Ni3InGa2 [P6/mmm] by r²SCAN => volume 14.8 Å³/atom
cadmium tellurite (CdTeO3) [Pbca] by r²SCAN => volume 15.1 Å³/atom; vs experimental value: CdTeO3 (Pnma): volume = 14.95 Å³/atom (293 K, diffraction)
Nb2VGe2 [P4/mbm] by r²SCAN => volume 16.0 Å³/atom
rhombohedral GeSe [R3m] by r2SCAN+rVV10 => volume 23.0 Å³/atom; vs experimental value: GeSe (Pnma): volume = 22.57 Å³/atom (diffraction)
Cs4FeIrO6 [C2] by r2SCAN+U => volume 20.5 Å³/atom
RbBaSnNbO6 [P63mc] by r²SCAN => volume 15.0 Å³/atom
ErHg2In [Fm-3m] by r²SCAN => volume 23.2 Å³/atom
NaSn6As7 [R-3] by r²SCAN => volume 23.6 Å³/atom
PbBi2MgTi2O9 [P3c1] by HSE => volume 12.6 Å³/atom
LiGa6Si [R-3m] by r²SCAN => volume 20.0 Å³/atom
TlLuO2 [R-3m] by r²SCAN => volume 16.1 Å³/atom
Ti2PoO6 [Pnma] by HSE => volume 11.5 Å³/atom